Calculated properties

According to PBE+D3(BJ), BiSbSe3 (space group No. 160) has an elastic stiffness constant C44 of 29.90 GPa.
According to PET-MAD-S 1.6 (machine-learned potential), CNTiW (space group No. 160) has an elastic stiffness constant C44 of 170.8 GPa, a Poisson's ratio (Voigt–Reuss–Hill average) of 0.277, a polycrystalline longitudinal sound velocity of 6.480 km s⁻¹, a v_t (polycrystal) of 3.597 km s⁻¹ and a Debye temperature Θ_D from the average sound velocity of 552.1 K.
At the SevenNet-l3i5 (machine-learned potential) level, CuTa2 (space group No. 123) (remark: doubtful: it relaxed to a cell whose proportions differ from the given one's by over 8%) shows an elastic stiffness constant C44 of 46.25 GPa, a Poisson's ratio (Voigt–Reuss–Hill average) of 0.404, a polycrystalline longitudinal sound velocity of 4.240 km s⁻¹, a v_t (polycrystal) of 1.699 km s⁻¹ and a Debye temperature Θ_D from the average sound velocity of 217.4 K.
According to DFT-LDA, Au has an elastic stiffness constant C44 of 38.32 GPa, a Poisson's ratio (Voigt–Reuss–Hill average) of 0.438, a polycrystalline longitudinal sound velocity of 3.423 km s⁻¹, a v_t (polycrystal) of 1.134 km s⁻¹ and a Debye temperature Θ_D from the average sound velocity of 150.8 K. In the lab, it shows a C44 of 42 GPa (fcc), a Poisson's ratio of 0.42, a longitudinal speed of sound of 3.24 km/s (polycrystal, 295 K), a transverse speed of sound of 1.2 km/s (polycrystal, 295 K) and a Debye temperature of 165 K (low-temperature value).
According to PBE+D3(BJ), TiMoS4 (space group P-6m2) has an elastic stiffness constant C44 of 11.75 GPa.
According to PET-OMAD-S (machine-learned potential), CsInS2 (space group No. 122) has an elastic stiffness constant C44 of 8.58 GPa.
According to PET-MAD-S 1.6 (machine-learned potential), TlSe-type InTe2Tl has an elastic stiffness constant C44 of 9.95 GPa, a Poisson's ratio (Voigt–Reuss–Hill average) of 0.272, a polycrystalline longitudinal sound velocity of 2.265 km s⁻¹, a v_t (polycrystal) of 1.268 km s⁻¹ and a Debye temperature Θ_D from the average sound velocity of 129.6 K. In experiments on it, the Debye temperature is 148 K (TlSe type).
At the PET-OMat-S+D3(BJ) (machine-learned potential) level, InSbSe2Te (space group R3m) shows an elastic stiffness constant C44 of 7.28 GPa.
At the r2SCAN+D3(BJ) level, Li3Pb (space group No. 225) shows an elastic stiffness constant C44 of 36.81 GPa and a Poisson's ratio (Voigt–Reuss–Hill average) of 0.219.
According to SevenNet-l3i5 (machine-learned potential), RuCo5Cu (space group P-6m2) has an elastic stiffness constant C44 of 67.58 GPa, a Poisson's ratio (Voigt–Reuss–Hill average) of 0.339, a polycrystalline longitudinal sound velocity of 5.596 km s⁻¹, a v_t (polycrystal) of 2.763 km s⁻¹ and a Debye temperature Θ_D from the average sound velocity of 407.2 K.
According to PET-MAD-S 1.6 (machine-learned potential), ordered Ta0.8Nb0.2N (space group No. 187) has an elastic stiffness constant C44 of 208.0 GPa, a Poisson's ratio (Voigt–Reuss–Hill average) of 0.177, a polycrystalline longitudinal sound velocity of 6.419 km s⁻¹, a v_t (polycrystal) of 4.020 km s⁻¹ and a Debye temperature Θ_D from the average sound velocity of 597.0 K.
At the PET-OMat-S (machine-learned potential) level, TaRhCo2 (space group P4/mmm) shows an elastic stiffness constant C44 of 178.9 GPa, a Poisson's ratio (Voigt–Reuss–Hill average) of 0.264, a polycrystalline longitudinal sound velocity of 5.715 km s⁻¹, a v_t (polycrystal) of 3.238 km s⁻¹ and a Debye temperature Θ_D from the average sound velocity of 456.0 K.
According to GGA-PBEsol, AlGaInSb3 (space group No. 156) has an elastic stiffness constant C44 of 22.91 GPa, a Poisson's ratio (Voigt–Reuss–Hill average) of 0.278, an empirically predicted hardness H_V of 3.807 GPa, a polycrystalline longitudinal sound velocity of 3.981 km s⁻¹, a v_t (polycrystal) of 2.206 km s⁻¹ and a Debye temperature Θ_D from the average sound velocity of 233.4 K.
According to SevenNet-l3i5 (machine-learned potential), CsF4Sc (space group No. 119) (using the CsGaF4 cell parameters) has an elastic stiffness constant C44 of 6.72 GPa, a Poisson's ratio (Voigt–Reuss–Hill average) of 0.324, a polycrystalline longitudinal sound velocity of 2.708 km s⁻¹, a v_t (polycrystal) of 1.383 km s⁻¹ and a Debye temperature Θ_D from the average sound velocity of 165.4 K.
At the MACE-MPA-0 (machine-learned potential) level, CoCrSeTe (space group No. 156) shows an elastic stiffness constant C44 of 29.44 GPa, a Poisson's ratio (Voigt–Reuss–Hill average) of 0.344, a polycrystalline longitudinal sound velocity of 3.900 km s⁻¹, a v_t (polycrystal) of 1.901 km s⁻¹ and a Debye temperature Θ_D from the average sound velocity of 241.5 K.
According to MACE-MPA-0 (machine-learned potential), ordered In0.5Al1.5O3 (space group No. 146) (using the GaAl3O6 cell parameters) has an elastic stiffness constant C44 of 124.6 GPa, a Poisson's ratio (Voigt–Reuss–Hill average) of 0.297, a polycrystalline longitudinal sound velocity of 9.155 km s⁻¹, a v_t (polycrystal) of 4.920 km s⁻¹ and a Debye temperature Θ_D from the average sound velocity of 785.4 K.